DFT results

Crystal & Space group & Case & Functional & Remark & Electron affinity [eV] & experiment \\
\hline
BiInSe2Te & R3m & sheet, 2 layers & PBE+D3(BJ) & doubtful & 4.84 & - \\
zinc-blende CdS & F-43m & (110) surface, 4.2 Å film & DFT (LDA) & - & 4.31 & CdS (P63mc): electron affinity 4.8 eV (single crystal, photoemission) \\
rutile germanium dioxide (1 0 1) surface & #136 & 9.7 Å thick & DFT-PBEsol & - & 5.68 & - \\
Ga3Al2As4Sb (11-20) surface & #160 & 4.1 Å thick & vdW-DF-cx & - & 3.53 & - \\
rutile-type silica (1 0 0) surface & - & 10.6 Å thick & DFT-PBEsol & - & 4.04 & SiO2 (amorphous): electron affinity 0.9 eV (300 K, approximate) \\
strontium cerate (SrCeO3) & #156 & (11-20) surface plane, 3.9 Å thick & DFT-HSE06 & - & 1.65 & - \\
BeZnS2 (11-20) surface & #160 & 9.0 Å thick & DFT-HSE06 & - & 3.17 & - \\
Cd4S2SeTe & Cm & (010) surface, 10.7 Å film & DFT-PBEsol & - & 4.25 & - \\
potassium sulfide (K2S) & #225 & (1 1 1) surface plane, 4.3 Å thick & DFT-r2SCAN & - & 0.89 & - \\
CdScInO4 (11-20) surface & #160 & 8.7 Å thick & DFT-PBE & - & 4.02 & - \\
hexagonal gallium telluride & - & 2D sheet, 1L & DFT (LDA) & - & 3.97 & - \\
Ge5Si2C (11-20) surface & #156 & 7.5 Å thick & DFT (LDA) & - & 4.46 & - \\
Sn2Ge2SeS3 & - & 2D sheet & r2SCAN+rVV10 & doubtful & 4.00 & - \\
In2AlAs3 (1 0 0) surface & #119 & 6.3 Å thick & DFT-r2SCAN & - & 4.61 & - \\
molybdenum disulfide (MoS2) & - & 2D sheet & PW91 & - & 4.14 & - \\
monteponite (cadmium oxide) & - & (0 0 1) surface plane, 4.7 Å thick & r2SCAN+D3(BJ) & - & 4.60 & - \\